Simulation summary

At the PBE+U level, RuCrO4 (space group Pc) shows a V/N of 11 Å³/atom. At the revPBE level, Ru₂NbSr₃O₉ (space group No. 65) (+1% (001) biaxial strain) shows a DOS within ~0.4 eV of EF of 0.365 states/eV per atom, a spin polarization around the Fermi energy of -34.46 % and a max. atomic spin moment ms of 0.966 μB. At the PBE level, Zr₂SnSrO₆ (space group No. 123) shows a calculated Eg^dir of 2.846 eV. At the PBEsol level, Pd₃Mg₂O₈ (space group No. 186) (+3.38% [1-100]/[0001] shear strain) (remark: doubtful: the k-points may have missed a band edge, or a crossing of bands) shows a directionally averaged hole effective mass (harmonic mean) of 4.357 mₑ. According to r²SCAN, Ti3Mo3Al2C4 (space group P-3m1) (at 4 GPa) has a relative volume variation of -1.938 %. At the GFN1-xTB (tight binding) level, ordered WS₀.₅Se₁.₅ (space group No. 10) (+2% (001) biaxial strain) shows an energy relative to the unstrained structure of 9.258 meV/atom and an average in-plane stress (σxx + σyy)/2 (tensile > 0) of 3.907 GPa. At the PBE level, Co₄YB (space group No. 191) (FM ordering) shows a formation energy from the elements of -0.3 eV per atom. According to PET-OMat-S (machine-learned potential), YRe2SiC (space group Cmcm) (+0.75% uniaxial strain along [100]) has a V/N of 16 Å³/atom. At the r²SCAN level, WTeMo₂O₁₂ (space group No. 75) (-2.25% (100) biaxial strain) shows a c-axis length of 7.530 Å, a mass per unit volume of 5.680 g/cm^3, an avg. NN distance rNN of 1.839 Å, a shortest center-to-vertex distance in the Te coordination polyhedron of 1.877 Å, a d_max from Te to its first coordination shell of 1.895 Å and an ε⊥ (normal to the (100) plane) of 1.008 %. According to PBE, TaSiC₂ (space group No. 186) (P = 12 GPa) has a V/N of 12 Å³/atom. According to PBE, Sn2Te2SeS (space group Pm) has a formation energy from the elements of -0.2 eV per atom. According to PBEsol, GaN (space group P-6m2) has a DOS within ~0.2 eV of EF of 0.278 states/eV per atom, an average Fermi velocity of 4.991 10⁵ m/s and an energy relative to wurtzite of 831.8 meV/atom. According to PBEsol, B2NP (space group R3m) (+1.6% uniaxial strain along [0001]) has an energy relative to the unstrained structure of 3.884 meV/atom and a stress along the uniaxial loading direction (positive for tension) of 9.010 GPa. At the rev-vdW-DF2 level, Ge₂Ga₂Te₅ (space group No. 164) (+3% (0001) biaxial strain) shows an average in-plane stress (σxx + σyy)/2 (tensile > 0) of 1.747 GPa. At the PBEsol level, Al4AsN3 (space group P-43m) shows a lowest q = 0 optical phonon frequency ν_opt (minus sign if imaginary) of 190.5 cm-1. According to revPBE, Hf₂CaBaO₆ (space group No. 38) has a V/N of 15 Å³/atom. At the vdW-DF-C09 level, MoWZr (space group No. 74) shows a DOS within ~0.2 eV of EF of 0.507 states/eV per atom. According to PBEsol, Fe3PtCo (space group P4mm) has a V/N of 12 Å³/atom. According to HSE06, W₂ZnMgO₈ (space group No. 3) (+3% (001) biaxial strain) has a calculated E_gap of 4.3 eV. At the BLYP level, BiKO₂ (space group No. 166) (P = 7.5 GPa) shows an average electron effective mass of 0.35 mₑ. According to PBE, CoBaSO (space group No. 63) (-2% (100) biaxial strain) has a net magnetization of 0.7 Bohr magnetons per atom. According to PET-MAD-S 1.6 (machine-learned potential), W₅GeSi₂ (space group No. 46) (+1.2% (100) biaxial strain) has a V/N of 15 Å³/atom. At the r²SCAN level, hexagonal close-packed Ni shows a net magnetization of 0.7 Bohr magnetons per atom. In experiments on Ni (Fm-3m), the saturation moment per atom is 0.6 μB (bulk). At the r²SCAN level, V2CN (space group P4/mmm) (on the lattice of Ti2CN) (remark: doubtful) shows a net magnetization of 0.1 Bohr magnetons per atom. According to MACE-MPA-0 (machine-learned potential), Mg4As2Se (space group P-6m2) has a lowest q = 0 optical phonon frequency ν_opt (minus sign if imaginary) of -30.85 cm-1. According to r²SCAN, MgGeN2 (space group R3m) (+1.6% biaxial strain in the (0001) plane) has a lowest q = 0 optical phonon frequency ν_opt (minus sign if imaginary) of 166.0 cm-1. According to GW (G0W0 from PBE), CsCl (space group No. 194) has a calculated E_gap of 7.2 eV. When CsCl (Pm-3m) is measured, the band gap is 8.3 eV. At the PBEsol level, CrTi₂N₃ (space group No. 71) shows a cell length a of 2.958 Å, a cell parameter along the b axis of 4.177 Å, a c-axis length of 8.781 Å, a mass per unit volume of 5.809 g/cm^3, an avg. NN distance rNN of 2.058 Å and a shortest center-to-vertex distance in the Cr coordination polyhedron of 2.063 Å. According to PBEsol, ordered GaP₀.₅As₀.₅ (space group No. 46) has a mass per unit volume of 4.774 g/cm^3, an avg. NN distance rNN of 2.381 Å, a cell length a of 7.844 Å, a cell parameter along the b axis of 7.846 Å and a c-axis length of 11.09 Å. According to PBE, VNbRu₂N₄ (space group No. 8) (-1.2% (001) biaxial strain) has a DOS within ~0.2 eV of EF of 0.500 states/eV per atom, an energy relative to the unstrained structure of 3.947 meV/atom and an average in-plane stress (σxx + σyy)/2 (tensile > 0) of -5.352 GPa. According to LDA, Li₆O₂ClBr (space group No. 123) has an elastic constant C33 of 110.5 GPa, an elastic constant C44 of 47.48 GPa, an isotropic Poisson ratio (VRH) of 0.214, a polycrystalline longitudinal sound velocity of 6.590 km s⁻¹, an aggregate shear-wave velocity VS of 3.975 km s⁻¹ and a θD from elastic constants of 580.2 K. At the PBE level, PbAu₂ (space group No. 227) shows a polycrystalline shear modulus in the Voigt-Reuss-Hill approximation of 21.54 GPa, a Hill-averaged Young's modulus of 59.67 GPa, an elastic constant C11 of 112.3 GPa, an elastic constant C12 of 73.82 GPa, an elastic constant C44 of 23.24 GPa and an isotropic Poisson ratio (VRH) of 0.385.